{"compound": "GdAgIn", "space_group": "P6̄2m, no. 189", "method": "PBEsol+SOC", "net magnetization [Bohr magnetons per atom]": 2.37}
{"compound": "TeAsI", "space_group": "P21/m", "system": "+2.4% biaxial strain in the (100) plane", "method": "HSE06+D3", "computed E_gap [eV]": 1.28}
{"compound": "Au2In2Sb", "space_group": "P3m1", "system": "at 2 GPa", "method": "r²SCAN", "density of states within about 0.2 eV of the Fermi energy [states/eV per atom]": 0.369}
{"compound": "Li₅SbO₅", "space_group": "C2/m, no. 12", "method": "LDA", "harmonic mean of the directional hole effective masses [m₀]": 1.425}
{"compound": "SnZnSi₂O₆", "space_group": "R3, no. 146", "system": "lattice fixed to that of SnZnGe₂O₆", "method": "rev-vdW-DF2", "median energy of optical excitations [eV]": 7.261}
{"compound": "cerium gallate", "space_group": "Pm3̄m, no. 221", "method": "PBEsol+D3", "net magnetization [Bohr magnetons per atom]": 0.20}
{"compound": "CaLaIr₃Rh", "space_group": "R3̄m, no. 166", "method": "PET-MAD-S 1.6 (machine-learned potential)", "VRH shear modulus G [GPa]": 51.95, "Young's modulus (Voigt–Reuss–Hill average) [GPa]": 140.2, "c11 [GPa]": 233.2, "c12 [GPa]": 138.7, "c13 [GPa]": 101.1, "c33 [GPa]": 250.5}
{"compound": "CaSnTeO6", "space_group": "P312", "system": "+1% uniaxial strain along [1-100]", "method": "HSE06", "computed E_gap [eV]": 4.60}
{"compound": "TiCo₄Pt", "space_group": "F4̄3m, no. 216", "system": "-1% (111) biaxial strain", "method": "LDA", "net magnetization [Bohr magnetons per atom]": 0.76}
{"compound": "vanadium ditelluride", "space_group": "P6₃mc, no. 186", "method": "rev-vdW-DF2", "volume [Å^3/atom]": 25.1, "lab value": "VTe2 (C2/m): volume 24.47 Å³/atom (diffraction)"}
{"compound": "LiNCO", "space_group": "R3̄, no. 148", "method": "PBEsol", "volume [Å^3/atom]": 13.0}
{"compound": "Ti3MnPd4", "space_group": "P4/mmm", "system": "-1.6% biaxial strain in the (001) plane", "method": "PBEsol", "computed E_gap [eV]": 0.00}